Computed values

1. TaTiSi2 [Pmn21], on the lattice of ZrTiSi2: HISS computed band-gap energy 0.00 eV
2. Sn2PtS4Se2 [C2/m], +1% biaxial strain in the (100) plane: evGW@r2SCAN computed band-gap energy 1.47 eV
3. rhombohedral ordered Cd0.25Zn0.75Se [No. 160]: GW (G0W0 from r2SCAN) computed band-gap energy 2.03 eV; vs experiment: Cd0.25Zn0.75Se (alloy, F-43m): band gap 2.46 eV (film, 15 K, photoluminescence)
4. tetragonal Rh4NiPtAl6 [No. 139]: r2SCAN computed band-gap energy 0.00 eV
5. rhombohedral GeHfO3 [No. 160]: HSE06 computed band-gap energy 4.74 eV
6. orthorhombic Sr2Mg3O5 [No. 71]: r2SCAN computed band-gap energy 2.45 eV
7. TiNbSi4C6 [Pmm2]: HISS computed band-gap energy 0.00 eV
8. rhombohedral Al7NAs6 [No. 146]: evGW0@PBEsol computed band-gap energy 1.85 eV
9. orthorhombic RaAlInTe4 [No. 23]: r2SCAN computed band-gap energy 1.64 eV
10. chalcopyrite-type CuPN2, -2.4% uniaxial strain along [001]: PBEsol computed band-gap energy 1.67 eV
11. orthorhombic Rb2NaAgTiSe4 [No. 21], at 2 GPa: r2SCAN+D3(BJ)-ATM computed band-gap energy 1.55 eV
12. tetragonal BaZn3Ga [No. 107]: WC computed band-gap energy 0.00 eV
13. monoclinic Y4Te3Se4 [No. 12]: r2SCAN+D3(BJ)-ATM computed band-gap energy 1.67 eV
14. RbLaS2 [P-3m1]: RS-DDH computed band-gap energy 4.09 eV; vs experiment: RbLaS2 (R-3m): band gap 3.84 eV (doped, band edge in photoluminescence excitation)
15. In4GaAs2Bi3 [R3m]: PBEsol computed band-gap energy 0.00 eV
16. Ta2NbWS6 [R3]: HSE06 computed band-gap energy 0.00 eV